Calculated properties

Formula, Symmetry, Case, Functional, Result, lab value
hexagonal iron germanide, -, -, r2SCAN, bulk modulus B 116 GPa, "bulk modulus 135 GPa (hexagonal kagome parent cell, single crystal, high-pressure single-crystal XRD)"
stannite Cu2BeSnSe4, "I-42m, tetragonal", -, r2SCAN, V/N 21.5 Å³ per atom, -
CoGa2, "P4/mmm, tetragonal", -, r2SCAN+rVV10, heat of formation -0.20 eV per atom, -
platinum(II) oxide (PtO), "P42/mmc, tetragonal", (211)-oriented surface, r2SCAN+rVV10, surface energy per unit area 1.47 J/m², -
Ta5N6, "P63/mcm, hexagonal", -, r2SCAN, magnetization M 0.00 Bohr magnetons per atom, -
PbLa2O2, "I4/mmm, tetragonal", -, r2SCAN, V/N 24.3 Å³ per atom, -
rutile-type cobalt(II) fluoride, -, -, HSE06, heat of formation -2.52 eV per atom, "formation enthalpy -692 kJ/mol, or -2.391 eV/atom (single crystal, 298 K)"
Ba3Si4P6, "P21/m, monoclinic", -, HSE06, theoretical direct band gap 1.08 eV, -